Computed values

crystal & space group & case & measured & functional & remark & result \\
\hline
MnF$_6$ & R$\bar{3}$ & - & - & PBEsol & - & net spin moment 0.1 μB per atom \\
Cu2AuGaSe4 & I-42m & +1% biaxial strain in the (100) plane & - & PBEsol & - & volume per atom 22 A^3/atom \\
Ag3Co3Al & R3m & - & - & EAM (force field) & without LO-TO splitting & highest Γ-point phonon frequency 298 1/cm \\
BaSnO3 & R-3 & at 10 GPa & BaSnO3 (Pm-3m) at ambient pressure: volume = 13.87 Å³/atom (diffraction) & rigid-ion Morse (force field) & - & volume per atom 15 A^3/atom \\
C$_{10}$H$_4$Cl$_4$N$_2$O$_2$ & C2/c & pressure: 1.5 GPa & - & r2SCAN+D3(BJ) & - & frequency of the lowest Γ-point optical mode (negative values denote imaginary frequencies) 28.57 1/cm \\
Ir$_4$Cu$_3$ & I4/mmm & - & - & MACE-MPA-0 (machine-learned potential) & - & E$_{form}$ 0.1 eV/atom \\
Hg$_3$Nd$_4$Eu$_3$ & P6$_3$mc & - & - & PBE+U & - & volume per atom 34 A^3/atom \\
Co$_6$Rh$_3$PtRu$_4$ & Pm & - & - & PBEsol & - & mean distance between the platinum site and the 12 closest atoms 2.650 Å \\
SnAlBa$_6$Sb & P$\bar{6}$ & - & - & HSE06 & doubtful: it includes the strain energy of another functional's geometry & E$_{form}$ -0.6 eV/atom \\
HgCs & Pm$\bar{3}$m & - & - & HISS+SOC & - & volume per atom 48 A^3/atom \\
MoRu$_2$TiN$_4$ & P$\bar{3}$m1 & - & - & PBEsol & - & volume per atom 10 A^3/atom \\
BiNaS$_2$ & I4$_1$/amd & under uniaxial strain of +1% in the [110] direction & - & MACE-MPA-0 (machine-learned potential) & - & total energy per atom referenced to zero strain 0.512 meV/atom; σ (uniaxial, tension positive) 0.683 GPa \\